DFT results

Within r2SCANh, HgCr2Se4 (space group Fd-3m) is found to have a cell volume per atom of 22.6 Å³/atom. CuCrO2 (space group R-3m) was studied in r²SCAN, where its cell volume per atom equals 10.8 Å³/atom. Experimentally, CuCrO2 (R-3m) has a volume of 10.91 Å³/atom (diffraction). Within r²SCAN, In (space group I4/mmm) is found to have a cell volume per atom of 26.3 Å³/atom. Measurements on it find a volume of 25.49 Å³/atom (diffraction). Within r2SCAN+D3, Ti2InC (space group P63/mmc) is found to have a cell volume per atom of 14.8 Å³/atom. Within vdW-DF2, tetragonal Mn2Sb is found to have a cell volume per atom of 18.5 Å³/atom. When it is measured, the volume is 18.17 Å³/atom (diffraction). Within r2SCAN+D3, EuMg2Sb2 (space group P-3m1) is found to have a cell volume per atom of 28.9 Å³/atom. When it is measured, the volume is 29.49 Å³/atom (diffraction). Within MS2, half-Heusler HfCoSb (space group F-43m) is found to have a cell volume per atom of 17.9 Å³/atom. Within optB88-vdW, wolframite InTaO4 (space group P2/c) is found to have a cell volume per atom of 12.3 Å³/atom. Experimentally, it has a volume of 11.98 Å³/atom (diffraction). L12 ScAl3 was studied in MS2, where its cell volume per atom equals 17.0 Å³/atom. Within r2SCAN+D3, RuGa2 (space group Fddd) is found to have a cell volume per atom of 13.8 Å³/atom. Ba2GaSe4 (space group P21/c) was studied in HSEsol, where its cell volume per atom equals 29.9 Å³/atom. Within PET-OMATPES (a learned potential that was trained on r2SCAN), at its own relaxed structure and not DFT's, MoSi2-type Hf2Cu (space group I4/mmm) is found to have a cell volume per atom of 18.4 Å³/atom. As measured, it has a volume of 18.64 Å³/atom (diffraction). K2FeGe3Se8 (space group P21) was studied in LAK, where its cell volume per atom equals 30.4 Å³/atom. When K2FeGe3Se8 (P21) is measured, the volume is 28.22 Å³/atom (153 K, diffraction). Within r2SCANh, orthorhombic perovskite SrHfO3 (space group Pnma) is found to have a cell volume per atom of 13.6 Å³/atom. NaSmP2S6 (space group P21/c) was studied in HSE06, where its cell volume per atom equals 22.6 Å³/atom. Measurements on it find a volume of 21.80 Å³/atom (diffraction). Ti2Ga (space group P63/mmc) was studied in r²SCAN, where its cell volume per atom equals 16.2 Å³/atom. In the lab, it shows a volume of 16.15 Å³/atom (diffraction).